Ti2CSi (Pmmn), on the lattice of Zr2CSi; PBE; nearest-neighbor distance averaged over all atoms: 2.314 Å; average distance from the Ti site to its first coordination shell: 2.448 Å
hexagonal WMo₃S₈ (P6̄m2), under uniaxial strain of +1.5% in the [112̄0] direction; PET-OMat-S+D3(BJ) (machine-learned potential); ΔE vs. the undeformed cell: 2.278 meV atom⁻¹; uniaxial stress (+ tensile, − compressive): 2.806 GPa
hexagonal TiWN₂ (P6̄m2); PBEsol; electronic DOS in a window of about ±0.4 eV centered on the Fermi energy: 0.541 states/eV per atom
Sc2Ge2Se2S3 (P3m1); PBEsol0; computed direct gap Eg,dir: 1.954 eV
BaSrHf2O6 (P4/mmm); PBE+D3(BJ)-ATM; average volume per atom: 14 Å3/atom
NbCrN (P4/nmm), -1.5% biaxial strain in the (001) plane, other dimensions held; PBE (remark: without LO-TO splitting); highest-frequency Γ mode without LO–TO splitting: 597 cm^-1
trigonal Cd₂ZnSeTe₂ (P3m1); PET-OMAD-S (machine-learned potential); average volume per atom: 30 Å3/atom
indium monoantimonide-I; PBE; GH: 19.47 GPa; E_Hill: 49.63 GPa; elastic stiffness c11: 54.24 GPa; elastic stiffness c12: 27.83 GPa; elastic stiffness c44: 25.26 GPa; Poisson's ratio νH in the Hill approximation: 0.274 [lab value: shear modulus = 24.2 GPa (zincblende, isotropic polycrystal average), Young's modulus = 61.9 GPa (zincblende, isotropic polycrystal average), C11 = 66.08 GPa, C12 = 36.49 GPa (zincblende, single crystal, 298 K, adiabatic), C44 = 30.1 GPa (zincblende), Poisson's ratio = 0.298 (isotropic average of measured elastic constants)]
germanium(II) selenide, 2D form; PBE; computed energy band gap: 1.2 eV
orthorhombic MgAgP (Pnma); PBE; average volume per atom: 18 Å3/atom
rhombohedral Ta₄VC₅ (R3̄m); SevenNet-l3i5 (machine-learned potential) (remark: without LO-TO splitting); highest-frequency Γ mode without LO–TO splitting: 655 cm^-1
CoNiGeSi (Pmm2); r2SCAN (remark: doubtful: the average over energy may be far from the value at the Fermi level itself, and can even change the other way); electronic DOS in a window of about ±0.2 eV centered on the Fermi energy: 0.497 states/eV per atom
NbSnSe₄, 2D form; PBE; electronic DOS in a window of about ±0.2 eV centered on the Fermi energy: 0.489 states/eV per atom
tetragonal lithium metaborate (I4̄2d), under uniaxial strain of -1.5% in the [001] direction; PBE; computed energy band gap: 7.4 eV [lab value: unstrained LiBO2 (P21/c): optical gap = 7.56 eV (vacuum-UV transmission cutoff)]
trigonal B₂NP (P3m1), under uniaxial strain of +1% in the [11̄00] direction; GW (G0W0 from PBE); computed direct gap Eg,dir: 1.772 eV
monoclinic Ge₆Sn₂Se₇Te (Pm), under biaxial strain of -1.5% in the (001) plane; MACE-MPA-0 (machine-learned potential); average volume per atom: 25 Å3/atom
L12 MnPd₃ (Pm3̄m); r2SCAN+rVV10; formation enthalpy: -0.4 eV atom⁻¹
trigonal ReWS₂Se₂ (P3m1), at a pressure of 1.5 GPa; rev-vdW-DF2; electronic DOS in a window of about ±0.2 eV centered on the Fermi energy: 0.455 states/eV per atom
trigonal Zn₂SSe (P3m1), under biaxial strain of +1.5% in the (0001) plane; LDA; ΔE vs. the undeformed cell: 4.327 meV atom⁻¹; mean in-plane normal stress in the tension-positive convention: 2.235 GPa
LaYO3 (P3m1), +2% biaxial strain in the (0001) plane; PBEsol; frequency of the lowest Γ-point optical mode (negative values denote imaginary frequencies): 119.3 cm^-1; relative permittivity εr (electronic contribution, averaged over directions): 4.736; zero-frequency electronic refractive index (directional average): 2.176; optical birefringence (extraordinary minus ordinary): -0.023
cubic FeCoAgPb (F4̄3m); PBEsol; net magnetic moment μ: 1.1 μB/atom
wurtzite-stannite Cu2ZnGeS4 (Pmn21), on the lattice of Cu2ZnSnS4; WC; computed energy band gap: 0.3 eV [lab value: unstrained Cu2ZnGeS4 (orthorhombic, Pmn21): band gap = 2.1 eV]
TlSe (P63/mmc), +0.5% biaxial strain in the (0001) plane; r2SCAN; average volume per atom: 33 Å3/atom [lab value: unstrained TlSe (I4/mcm): volume = 28.02 Å³/atom (diffraction)]
D0a Cu₃Al, under biaxial strain of -3% in the (001) plane; r2SCAN; electronic DOS in a window of about ±0.2 eV centered on the Fermi energy: 0.268 states/eV per atom; mean in-plane normal stress in the tension-positive convention: -8.394 GPa
tetragonal LaMn₂Ge₂ (I4/mmm), FM; PBEsol; formation enthalpy: -0.5 eV atom⁻¹
trigonal YAlN₂ (P3m1); PET-OMat-S (machine-learned potential) (remark: without LO-TO splitting); highest-frequency Γ mode without LO–TO splitting: 737 cm^-1
WSeTe, 2D form, in-plane strain: -2%, biaxial; WC; hole effective mass (harmonic mean over directions): 0.614 m₀
hexagonal CaCuP (P6₃/mmc), +3% strain along [0001], no Poisson relaxation; r2SCAN (remark: without LO-TO splitting); highest-frequency Γ mode without LO–TO splitting: 293 cm^-1
hexagonal WCo (P6̄m2); PBEsol (remark: without LO-TO splitting); highest-frequency Γ mode without LO–TO splitting: 222 cm^-1
tetragonal BaPb₃Al₂Ta₂O₁₂ (I4mm); SevenNet-0 (machine-learned potential) (remark: without LO-TO splitting); highest-frequency Γ mode without LO–TO splitting: 904 cm^-1
cubic Cd₃ZnS₄ (P4̄3m); PBEsol; unit cell dimension a: 5.705 Å; D_calc: 4.748 g/cm^3; nearest-neighbor distance averaged over all atoms: 2.406 Å; min. S–1NN distance: 2.340 Å; maximum distance from S to its first-shell neighbors: 2.517 Å
C, sheet, +1.2% biaxial strain in its plane; TPSS; computed energy band gap: 0.0 eV